First-principles data

Fe5B2Si [I4/mcm], at 9 GPa by PBEsol+DMFT -> computed energy band gap 0.00 eV; vs experiment: Fe5B2Si (I4/mcm) at ambient pressure: band gap 0 eV (metallic, no gap)
KCN5O2 [Cc] by GW (G₀W₀@PBE) -> computed energy band gap 6.36 eV